* D022 VPt3 (I4/mmm, No. 139): vdW-DF2 spin moment of V 1.16 μB, spin moment of Pt 0.07 μB [measured: VPt3 (phase not stated): ordered moment 1 μB (for V, 1.7 K, atomically ordered)]
* LaVI5O16 (P2_1/c, No. 14): LAK spin moment of V 0.73 μB
* C40 VSi2: DFT-LDA spin moment of V 0.00 μB
* cubic GaV4Se8: GGA-PBEsol spin moment of V 1.12 μB
* Pb2(VO)3(SeO3)5 (Pnma, No. 62): PBE+U spin moment of V 0.71 μB
* sodium vanadium oxide (NaV2O4) (C2/c, No. 15): PBE0 spin moment of V 1.15 μB
* rock salt VN: MS2 spin moment of V 1.08 μB
* VOCl (Pmmn): r²SCAN spin moment of V 1.49 μB [measured: ordered moment 1.3 μB (for V, roughly, at 2 K, by neutron diffraction, on a powder)]
* V2CAs (P63/mmc): rVV10 spin moment of V 0.00 μB
* VAu2 (Cmcm): r2SCAN+rVV10 spin moment of V 2.17 μB
* KV4O10 (Cmcm): r²SCAN spin moment of V 0.24 μB
* A15 V3Ge (Pm-3n, No. 223): r2SCANh spin moment of V 1.10 μB
* corundum-type V2O3: r2SCAN+D3 spin moment of V 1.36 μB [measured: ordered moment 1.2 μB (for V)]
* Ru2VGe (Fm-3m): HSE spin moment of V 1.10 μB
* rock-salt VO (Fm-3m): vdW-DF-cx spin moment of V 1.69 μB
* cubic V3Si: RPBE spin moment of V 0.00 μB
* C15 HfV2 (Fd-3m, No. 227): r2SCAN+D3 spin moment of V 1.31 μB
* V (Im-3m): BLYP spin moment of V 0.00 μB
* D022 VAl3: r2SCAN+rVV10 spin moment of V 0.00 μB
* A15 V3Ga: DFT-LDA spin moment of V 0.00 μB
* vanadium molybdenum oxide (VMoO5) (P4/n, No. 85): DFT-LDA spin moment of V 0.32 μB [measured: ordered moment 0.41 μB (for V, 2 K, neutron powder diffraction)]
* lacunar spinel AlV4S8 (F-43m, No. 216): GGA-PBEsol spin moment of V 0.00 μB
* vanadium germanide (V5Ge3) (I4/mcm, No. 140): B3LYP spin moment of V 1.77 μB
* α-VIr (Cmmm, No. 65): GGA-PBE spin moment of V 0.00 μB
* Rh2VSn intermetallic (I4/mmm, No. 139): vdW-DF-cx spin moment of V 1.06 μB
* Magnéli phase V5O9 (P-1, No. 2): GGA-PBE spin moment of V 1.24 μB
* A15 V3Sn: vdW-DF2 spin moment of V 0.00 μB
* vanadium silicide (V5Si3) (I4/mcm, No. 140): MS2 spin moment of V 0.00 μB
* 1T-VSe2 (P-3m1, No. 164): r2SCAN+D4 spin moment of V 1.24 μB